{"formula": "Zr3TaPt2Ge4", "sg": "Cm", "xc": "DFT-r2SCAN", "calculated electronic band gap [eV]": 0.00}
{"formula": "CaAl2O4", "sg": "P2_1/m", "xc": "DFT-PBEsol", "lattice constant a [Å]": 5.559, "b lattice parameter [Å]": 3.770, "lattice parameter c [Å]": 7.033, "measured": "a = 5.556, b = 3.763, c = 7.056 Å (on the paper's own axes)"}
{"formula": "La3Rh9B2Ge", "sg": "P-3m1", "xc": "DFT-PBEsol", "K_0 [GPa]": 166}
{"formula": "FeCo6Ni2", "case": "(001)-oriented film, ≈10-Å-thick layer, indices in the ordered crystal's lattice basis", "xc": "DFT-r2SCAN", "work function [eV]": 4.46}